DFT results

Crystal & Symmetry & System & Functional & Remark & Result & experimental value \\
\hline
In2YAlN4 & I-42m & - & HSE06@PBE & - & computed band gap E$_{g}$ 2.1 eV & - \\
FeCu & P-6m2 & -2% equibiaxial strain in (10-10) & DFT (PBE) & - & magnetization M 1.2 μ_B/atom & unstrained FeCu (alloy, Fm-3m): saturation moment per atom 1.162 μB (0 K, saturation magnetization) \\
BiF$_{3}$ & Pnma & -4.5% equibiaxial strain in (001) & HSE06@PBE & - & computed minimum vertical band gap 5.808 eV & - \\
WC-type HfS & P-6m2 & - & MACE-MPA-0 (machine-learned potential) & - & C44 106.0 GPa; VRH Poisson's ratio 0.252; polycrystalline P-wave velocity 5.368 km/s; shear sound speed (polycrystalline) 3.092 km/s; elastic Debye temperature θ$_{D}$ 396.4 K & - \\
PtTe$_{2}$ & - & 2D form, strained +4% along both in-plane axes & DFT (PBEsol) & - & nearest-neighbor distance averaged over all atoms 2.712 Å; thickness between the outermost atoms 2.592 Å; shortest Pt–neighbor distance in the first coordination shell 2.712 Å; longest Pt–neighbour distance in the first coordination sphere 2.712 Å & - \\
Ir$_{2}$GdKS$_{6}$ & P4/mmm & under an applied pressure of 2 GPa & DFT (PBE) & - & density of states within about 0.2 eV of the Fermi energy 0.751 states/eV per atom; spin polarization near E$_{F}$ 3.43 % & - \\
HfSnSe$_{4}$ & Cmmm & - & MACE-MPA-0 (machine-learned potential) & - & volume 27 A^3/atom & - \\
In$_{2}$PAs & P-4m2 & +0.8% equibiaxial strain in (110) & GFN1-xTB (tight binding) & - & frequency of the lowest Γ-point optical mode (negative values denote imaginary frequencies) 34.80 cm^-1 & - \\
TaVO$_{4}$ & Cmmm & uniaxial strain ∥ [001]: +1.2% & DFT (PBE) & - & magnetization M 0.3 μ_B/atom & - \\
ZnMgO$_{2}$ & R-3m & +2% equibiaxial strain in (0001), other strain components zero & rigid-ion Morse (force field) & - & E$_{strain}$ 9.465 meV per atom; mean in-plane stress σ$_{∥}$ (positive = tensile) 7.774 GPa & - \\
thortveitite (Sc2Si2O7) & C2/m & - & B3LYP & - & computed minimum vertical band gap 6.645 eV & - \\
Zn$_{2}$HgO$_{3}$ & C2 & - & MACE-MPA-0 (machine-learned potential) & - & frequency of the lowest Γ-point optical mode (negative values denote imaginary frequencies) 46.88 cm^-1 & - \\
GeSi$_{2}$N$_{4}$ & P2$_{1}$/m & +1.6% equibiaxial strain in (001), other strain components zero & GFN1-xTB (tight binding) & - & directionally averaged hole effective mass (harmonic mean) 2.059 mₑ; E$_{strain}$ 7.187 meV per atom; mean in-plane stress σ$_{∥}$ (positive = tensile) 5.913 GPa & - \\
CsAuCuCl3 & Ama2 & +0.8% uniaxial strain along [100] & DFT (PBE) & - & longest Cu–neighbour distance in the first coordination sphere 2.263 Å; mean transverse normal strain -0.173 % & - \\
Al$_{2}$LiNaS$_{4}$ & C222$_{1}$ & - & r2SCAN meta-GGA & doubtful: it includes the strain energy of another functional's geometry & E$_{form}$ -1.4 eV/atom & - \\
GeSiO4 & P63mc & - & DFT (PBEsol) & - & electron effective mass m* 0.47 mₑ & - \\